At the SevenNet-0 (machine-learned potential) level, HfSi5N8 (Pm) (remark: without LO-TO splitting) shows a highest zone-center phonon of 1062 cm-1.
According to SevenNet-0 (machine-learned potential), Ca3ZnCu2O6 (P2/m) has a shear modulus (Hill average) of 55.58 GPa and a Young's modulus (Hill average) of 143.4 GPa.
At the LAK level, tetragonal ordered Sn$_{0.5}$Ge$_{0.5}$ (I-4m2, #119) shows a volume of 30.9 Å³/atom.
At the DFT-PBEsol level, a sheet of CdGeI6 shows a calculated band gap of 0.40 eV.
According to DFT-PBEsol, a nanosheet of ordered HfSe$_{0.25}$S$_{0.75}$Te has a calculated band gap of 0.00 eV.
At the DFT-PBE level, NaCl-type SnS (remark: doubtful: the gap is so narrow that the bands may be crossed or inverted) shows a calculated smallest direct gap of 0.019 eV. Experiment gives SnS (alpha-SnS, orthorhombic Pnma) a smallest direct gap of 1.3 eV (single crystal, 300 K, spectroscopic ellipsometry).
According to DFT-PBE, cassiterite (SnO$_2$) ((001)-plane biaxial strain: -1%) has an energy relative to the unstrained cell of 2.397 meV/atom and a mean in-plane stress, positive in tension of -2.721 GPa.
At the r²SCANh level, trigonal titanium oxide TiO$_2$ (P3$_2$21, #154) shows a calculated band gap of 4.81 eV. As measured, TiO2 (anatase, I41/amd) has a band gap of 3.23 eV.
At the rigid-ion Morse (force field) level, trigonal ordered Ge$_{0.5}$Si$_{0.5}$O$_2$ (P321, #150) ((0001)-plane biaxial strain: -1.6%) shows a volume of 17.7 Å³/atom.
At the DFT-PBEsol level, hexagonal ordered MgS$_{0.5}$Te$_{0.5}$ (P6$_3$mc, #186) shows a lowest optical phonon at the zone centre (negative if imaginary) of 29.97 cm⁻¹.
According to rVV10, Ge2Al2Te5 (P-3m1) has a density of 5.450 g/cm³, a mean distance to the nearest neighbour of 2.899 Å, a lattice constant a of 4.162 Å, a lattice constant c of 17.00 Å and a mean distance from the Al site to its 3 nearest neighbours of 2.760 Å.
According to PBEsol0, tetragonal lithium titanium fluoride Li$_2$TiF$_6$ (P4$_2$/mnm, #136) (at the lattice parameters of Li$_2$MnF$_6$) has a calculated band gap of 7.45 eV.
According to SevenNet-l3i5 (machine-learned potential), tetragonal strontium zirconium ruthenium oxide Sr$_2$ZrRuO$_6$ (I4/m, #87) (remark: without LO-TO splitting) has a highest zone-center phonon of 770 cm-1.
According to WC, 2H-CuAlO2 (P63/mmc) has a calculated band gap of 2.11 eV.
At the DFT-PBEsol level, the indium antimonide InSb ((111)-plane biaxial strain: -2%) shows a volume of 33.6 Å³/atom. In the lab, unstrained InSb (F-43m) shows a volume of 33.98 Å³/atom (diffraction).
According to GW (G0W0 from PBE), 4H-SiC (P63mc) (-1% biaxial strain in the (0001) plane) has a calculated smallest direct gap of 4.248 eV. Experiment gives unstrained SiC (3C, F-43m) a smallest direct gap of 6.0 eV (298 K).